SevenNet-l3i5 (machine-learned potential) gives TiZrPb2O6 (space group Pmm2, no. 25) (relaxed from a Pmm2 structure) an energy of formation of -2.37 eV per atom. MS2 predicts that Pt3Co3Fe2 (space group P4mm, no. 99) (remark: doubtful: it includes the strain energy of another functional's geometry) has an energy of formation of -0.17 eV per atom. PW91 predicts that ZrWC (space group P3m1) (remark: doubtful: it includes the strain energy of another functional's geometry) has an energy of formation of -0.40 eV per atom. GGA-PBEsol gives InMn2Sb (space group P-6m2, no. 187) an energy of formation of 0.06 eV per atom. rev-vdW-DF2 gives MnBiO3 (space group Pm-3m, no. 221) an energy of formation of -1.50 eV per atom. r²SCAN+D3(BJ) predicts that RbAgCuBr4 (space group P4/nmm) (remark: doubtful: it includes the strain energy of another functional's geometry) has an energy of formation of -0.85 eV per atom. SevenNet-l3i5 (machine-learned potential) predicts that Co3Ni5Si8 (space group Pm) has an energy of formation of -0.53 eV per atom. PBE+D3 gives GaAlS3 (space group Cm) (remark: doubtful: it includes the strain energy of another functional's geometry) an energy of formation of -0.93 eV per atom. GGA-PBEsol gives Pb6SnTe7 (space group R-3) an energy of formation of -0.36 eV per atom. GGA-PBEsol predicts that Mo4Ti3 (space group C2/m, no. 12) (remark: doubtful: it includes the strain energy of another functional's geometry) has an energy of formation of -0.13 eV per atom. PBE+U gives Ru2MnO4 (space group I41/amd, no. 141) an energy of formation of -1.38 eV per atom. GGA-PBE predicts that ZrSiO4 (space group P321, no. 150) (remark: doubtful: it includes the strain energy of another functional's geometry) has an energy of formation of -2.91 eV per atom. In experiments on ZrSiO4 (I41/amd), the formation enthalpy is -2024 kJ/mol, or -3.496 eV/atom (298 K, NIST-JANAF thermochemical tables).